trigonal BaCd2Sb2 (space group P-3m1) by PBEsol -> cell parameter a 4.771 Å, c 7.975 Å, mass density 6.397 g/cm3, average nearest-neighbor distance 2.995 Å [expt.: a = 4.77, c = 8.08 Å (single crystal, single-crystal X-ray diffraction)]
CuPt-ordered InGaAs2 (space group R3m), -1% biaxial strain in the (0001) plane by PBE -> cell parameter a 4.181 Å, c 20.84 Å, mass density 5.278 g/cm3, average nearest-neighbor distance 2.530 Å, shortest In nearest-neighbour distance 2.614 Å, largest In–ligand distance in the first coordination shell 2.674 Å
L10 NiFe by PBEsol -> cell parameter a 2.466 Å, c 3.534 Å, mass density 8.847 g/cm3, average nearest-neighbor distance 2.466 Å, shortest Ni nearest-neighbour distance 2.466 Å, largest Ni–ligand distance in the first coordination shell 2.483 Å [expt.: a = 2.533, c = 3.582 Å (tetrataenite, X-ray diffraction); NiFe (tetrataenite, P4/mmm): density 8.275 g/cm³ (calculated from cell)]
rhombohedral InGaAl2O6 (space group R3), at 2.5 GPa by PBEsol -> cell parameter a 4.991 Å, c 13.50 Å, mass density 5.724 g/cm3, average nearest-neighbor distance 1.906 Å, shortest O nearest-neighbour distance 1.861 Å, largest O–ligand distance in the first coordination shell 2.119 Å
tetragonal YInSnMoS8 (space group I-4m2), at 4.5 GPa by PBEsol -> cell parameter a 8.460 Å, c 7.766 Å, mass density 4.032 g/cm3, average nearest-neighbor distance 2.321 Å, shortest Mo nearest-neighbour distance 2.148 Å, largest Mo–ligand distance in the first coordination shell 2.148 Å
triclinic ReSSe (space group P-1), +1% biaxial strain in the (001) plane by PBE+D3(BJ) -> cell parameter a 6.527 Å, unit-cell parameter b 6.630 Å, c 6.894 Å, mass density 8.577 g/cm3, average nearest-neighbor distance 2.418 Å, shortest Se nearest-neighbour distance 2.472 Å
orthorhombic IrMoO5 (space group Amm2), -0.8% biaxial strain in the (001) plane by PBEsol -> cell parameter a 3.725 Å, unit-cell parameter b 3.873 Å, c 12.38 Å, mass density 6.844 g/cm3, average nearest-neighbor distance 1.873 Å, shortest Ir nearest-neighbour distance 1.862 Å
rhombohedral EuPbSeTe (space group R3m), -0.75% biaxial strain in the (0001) plane by PBEsol -> cell parameter a 4.384 Å, c 21.96 Å, mass density 7.709 g/cm3, average nearest-neighbor distance 3.069 Å, shortest Te nearest-neighbour distance 3.188 Å, largest Te–ligand distance in the first coordination shell 3.213 Å
orthorhombic Ti2NbVO8 (space group Pmmm), -1.5% biaxial strain in the (001) plane by PBE -> cell parameter a 2.933 Å, unit-cell parameter b 6.507 Å, c 6.689 Å, mass density 4.782 g/cm3, average nearest-neighbor distance 1.961 Å, shortest Nb nearest-neighbour distance 1.983 Å
monoclinic As2Sb2SeTe5 (space group Pm), -1% biaxial strain in the (001) plane by PBE+D3(BJ) -> cell parameter a 7.051 Å, unit-cell parameter b 4.077 Å, c 10.06 Å, mass density 6.549 g/cm3, average nearest-neighbor distance 2.848 Å, shortest As nearest-neighbour distance 2.602 Å
ZnIn2Te4 (space group I-4) by PBEsol -> cell parameter a 6.102 Å, c 12.31 Å, mass density 5.838 g/cm3, average nearest-neighbor distance 2.694 Å, shortest Zn nearest-neighbour distance 2.648 Å, largest Zn–ligand distance in the first coordination shell 2.648 Å [expt.: a = 6.122, c = 12.24 Å (defect chalcopyrite, 298 K), density 5.83 g/cm³ (defect chalcopyrite)]
BrF3 (space group Cmc21), +2% uniaxial strain along [001] by r2SCAN+D3(BJ) (remark: doubtful) -> cell parameter a 5.164 Å, unit-cell parameter b 7.327 Å, c 6.382 Å, average nearest-neighbor distance 1.836 Å, shortest Br nearest-neighbour distance 1.768 Å, strain averaged over the two transverse directions -0.894 % [expt.: BrF3 (Cmc21): a = 5.315, b = 7.305, c = 6.624 Å (diffraction, on the paper's own axes)]
hexagonal TaWS4 (space group P-6m2), +1.5% biaxial strain in the (0001) plane by PBE+D3(BJ) -> cell parameter a 3.276 Å, c 11.99 Å, mass density 7.345 g/cm3, average nearest-neighbor distance 2.447 Å, shortest Ta nearest-neighbour distance 2.461 Å, largest Ta–ligand distance in the first coordination shell 2.461 Å
orthorhombic RuPd2Ni3Si3 (space group Amm2) by PBEsol -> cell parameter a 3.611 Å, unit-cell parameter b 9.993 Å, c 6.067 Å, mass density 8.711 g/cm3, average nearest-neighbor distance 2.320 Å
tetragonal LaCo4Ni6Ge2 (space group P4/nmm) by PBE -> cell parameter a 8.467 Å, c 4.719 Å
monoclinic HgZnS2 (space group Cm), -0.75% biaxial strain in the (010) plane by r2SCAN -> cell parameter a 14.66 Å, unit-cell parameter b 3.998 Å, c 9.550 Å, mass density 6.094 g/cm3, average nearest-neighbor distance 2.403 Å, shortest S nearest-neighbour distance 2.336 Å
monoclinic TiSnS4 (space group Pc), +2.4% biaxial strain in the (001) plane by PBEsol -> cell parameter a 6.081 Å, unit-cell parameter b 6.457 Å, c 6.079 Å, mass density 4.166 g/cm3, average nearest-neighbor distance 2.445 Å, shortest Ti nearest-neighbour distance 2.370 Å
tetragonal Al3PAs2 (space group I-4m2), +1.2% uniaxial strain along [001] by PBE -> cell parameter a 3.986 Å, c 17.15 Å, mass density 3.191 g/cm3, average nearest-neighbor distance 2.443 Å, shortest P nearest-neighbour distance 2.412 Å, largest P–ligand distance in the first coordination shell 2.412 Å
beta-silicon nitride, -1% biaxial strain in the (0001) plane by PBE -> cell parameter a 7.584 Å, c 2.938 Å, mass density 3.184 g/cm3, average nearest-neighbor distance 1.732 Å, shortest Si nearest-neighbour distance 1.729 Å, largest Si–ligand distance in the first coordination shell 1.743 Å [expt.: unstrained Si3N4 (P63/m): density 3.2 g/cm³ (ceramic, hot-pressed, >95% Si3N4); unstrained Si3N4 (β, P63/m): a = 7.608, c = 2.91 Å]
cubic PbZr3O4H6 (space group Fm-3m), at 12 GPa by PBEsol -> cell parameter a 10.32 Å, mass density 6.661 g/cm3, average nearest-neighbor distance 2.046 Å
monoclinic Rb2Ag4Co2O5 (space group P21/c) by PBE+U -> cell parameter a 7.838 Å, unit-cell parameter b 6.780 Å, c 12.59 Å, cell angle beta (conventional cell) 121.1 deg
Na2GeO3 (space group Cmc21), +1.5% biaxial strain in the (001) plane by PBEsol -> cell parameter a 11.06 Å, unit-cell parameter b 6.362 Å, c 4.858 Å, mass density 3.239 g/cm3, average nearest-neighbor distance 1.952 Å, shortest O nearest-neighbour distance 1.735 Å [expt.: Na2GeO3 (Cmc21): a = 10.845, b = 6.224, c = 4.918 Å (diffraction, on the paper's own axes); unstrained Na2GeO3 (orthorhombic, Cmc21): density 3.31 g/cm³]
monoclinic Ge4SSe2Te (space group Pm), +2% biaxial strain in the (001) plane by rev-vdW-DF2 -> cell parameter a 4.565 Å, unit-cell parameter b 3.993 Å, c 10.98 Å, mass density 5.044 g/cm3, average nearest-neighbor distance 2.561 Å, shortest S nearest-neighbour distance 2.417 Å
rhombohedral Ta3Mo3ZnGe (space group R3) by PBE -> cell parameter a 7.163 Å, c 8.758 Å, mass density 12.40 g/cm3, average nearest-neighbor distance 2.587 Å, shortest Mo nearest-neighbour distance 2.511 Å, largest Mo–ligand distance in the first coordination shell 3.117 Å